Calculations on AlBiS (Cmc2₁, orthorhombic) (biaxial ε∥ = -2%, (001) plane) with vdW-DF yield a volume of 29 Å³/atom.

With TM, we obtain for LuSiO (R-3m, rhombohedral) (remark: doubtful) a mean electron effective mass of 0.27 m_e.

With HSE06, we obtain for VCrP (P-62m) (on the lattice of TiCrP) a calculated band gap of 0.0 eV.

With PBEsol, we obtain for GdAgO₂ (R-3m, rhombohedral) a shear modulus (Hill average) of 27.09 GPa, a Young's modulus (Hill average) of 75.28 GPa, an elastic constant C11 of 167.0 GPa, an elastic constant C12 of 64.47 GPa, an elastic constant C13 of 83.20 GPa and an elastic constant C33 of 248.2 GPa.

Calculations on Cu₂B₂SSe₃ (C2, monoclinic) (C2 chemical order, 42% hetero-pairs) with PBEsol (remark: doubtful: it relaxed to a cell whose proportions differ from the given one's by over 8%) yield a volume of 16 Å³/atom.

Calculations on HfNb3O8 (R-3m) (-1% biaxial strain in the (0001) plane) with LDA yield a calculated band gap of 0.0 eV.

Calculations on C₆H₆Br₂N₂O (P-1, triclinic) with MACE-MPA-0+D3(BJ) (machine-learned potential) (remark: doubtful: it relaxed to a cell whose proportions differ from the given one's by over 8%) yield a formation energy of -0.3 eV/atom.

With HSE06+D3, we obtain for CO2 (Pbcn) (-0.75% biaxial strain in the (100) plane) (remark: without LO-TO splitting) a highest zone-center phonon frequency of 2463 cm-1. Experimentally, CO2 (alpha-CO2 (cubic), Pa-3) has a highest zone-centre phonon of 2344 cm⁻¹ (film, 65 K, infrared transmission spectroscopy).

Calculations on FeAuAs₄ (P2/m, monoclinic) with r²SCAN yield a density of states within about 0.2 eV of the Fermi level of 0.391 states/eV per atom.

Calculations on Ru2As3P (Pm) with RPA@r²SCAN yield a formation energy of -0.5 eV/atom.

With PBEsol, we obtain for SrMg₃PbN₄ (Cm, monoclinic) a mean electron effective mass of 0.11 m_e.

Calculations on TaCoNi₂ (Pmmn, orthorhombic) with EAM (force field) (remark: without LO-TO splitting) yield a highest zone-center phonon frequency of 296 cm-1.

Calculations on HfIrIn₅ (P4/mmm, tetragonal) with LDA yield a density of states within about 0.2 eV of the Fermi level of 0.454 states/eV per atom.

Calculations on InB₄P₄Sb (Imm2, orthorhombic) with MACE-MPA-0 (machine-learned potential) yield a volume of 15 Å³/atom.

With r²SCAN+rVV10, we obtain for tin(II) oxalate (C2/c, monoclinic) a lattice constant a of 10.25 Å, a lattice constant b of 5.391 Å, a lattice constant c of 8.094 Å, a density of 3.722 g/cm³, a mean distance to the nearest neighbour of 1.398 Å and a β of the conventional cell of 124.5 °. In experiments on it, a = 10.33, b = 5.48, c = 8.2 Å (powder X-ray diffraction, on the paper's own axes).

With r²SCAN+D3(BJ)-ATM, we obtain for C₁₄H₁₄F₂N₂OZn (P-1, triclinic) (remark: doubtful) a hole mass (harmonic mean over directions) of 1.890 m_e.